Simulation summary

Calculations on N6Nb5Ta in P-6m2 (under biaxial strain of +2.4% in the (0001) plane) with DFT-PBE yield an atomic volume of 11.1 Å3/atom.
With TPSS, we obtain for cubic perovskite cesium magnesium fluoride an atomic volume of 14.9 Å3/atom.
With DFT-PBEsol, we obtain for ordered In0.125Al0.875N in P3m1 (under biaxial strain of +2% in the (10-10) plane) an atomic volume of 11.3 Å3/atom.
With MACE-MPA-0 (machine-learned potential), we obtain for CrH2Sc in Pmmm an atomic volume of 10.5 Å3/atom.
With DFT-PBEsol, we obtain for Pb3S2Se2Zn in P3m1 an atomic volume of 30.4 Å3/atom.
Experimentally, AlPS4 (P222) has a volume of 23.99 Å³/atom (diffraction). With DFT (LDA), we obtain for AlPS4 in I222 (remark: doubtful: it relaxed to a cell whose proportions differ from the given one's by over 8%) an atomic volume of 22.6 Å3/atom.
When AuSn (P63/mmc) is measured, the volume is 22.35 Å³/atom (diffraction). With DFT-PBEsol, we obtain for AuSn in R-3m an atomic volume of 22.3 Å3/atom.
Calculations on Ge5Si in P3m1 (under 1.5 GPa pressure) with PET-OMat-S (machine-learned potential) yield an atomic volume of 22.7 Å3/atom.
With PBE+D3(BJ), we obtain for PSn2 in I41/amd an atomic volume of 23.5 Å3/atom.
With GFN1-xTB (tight binding), we obtain for CoNi4Si10 in R-3m (uniaxial [0001] strain of +1.5%) an atomic volume of 14.7 Å3/atom.
With DFT-PBEsol, we obtain for Co2TiW in P4/mmm an atomic volume of 12.6 Å3/atom.
Calculations on Cd4La in I4/mmm with DFT-PBEsol yield an atomic volume of 24.5 Å3/atom.
Calculations on ordered Sn0.5Si4.5C in P3 (under biaxial strain of -2% in the (0001) plane) with DFT-PBE yield an atomic volume of 16.9 Å3/atom.
Calculations on C2N2Ta3W in Cm (under biaxial strain of +1.2% in the (100) plane) with PET-OMAD-S (machine-learned potential) yield an atomic volume of 10.9 Å3/atom.
Calculations on Al2Ga3PSb4 in Imm2 with DFT-PBEsol yield an atomic volume of 27.0 Å3/atom.
Calculations on La2LuO6Y in P3m1 with MACE-MPA-0 (machine-learned potential) yield an atomic volume of 15.0 Å3/atom.
Calculations on Al2BN4Sc in Pm with MACE-MPA-0 (machine-learned potential) yield an atomic volume of 10.4 Å3/atom.
Calculations on B2CTh in R-3m with r²SCAN+SOC yield an atomic volume of 12.4 Å3/atom.
Calculations on GaO6Sc3 in R3 (under biaxial strain of -1% in the (0001) plane) with DFT (r2SCAN) yield an atomic volume of 11.1 Å3/atom.
Calculations on ordered Sn0.5Si0.5O2 in I-4 with DFT-PBE yield an atomic volume of 18.5 Å3/atom.
With PBE+D3(BJ), we obtain for ordered WSe1.5Te0.5 in P3m1 an atomic volume of 20.9 Å3/atom.
With DFT-PBEsol, we obtain for ORbSeTi in Pmm2 an atomic volume of 24.7 Å3/atom.
With PET-OMat-S (machine-learned potential), we obtain for stannite copper manganese tin sulfide (under biaxial strain of +0.75% in the (001) plane) an atomic volume of 20.7 Å3/atom.
Measurements on MoS2 (R3m) find a volume of 17.61 Å³/atom (diffraction). With PBE+D3(BJ), we obtain for 3R-molybdenum disulfide in R3m an atomic volume of 17.2 Å3/atom.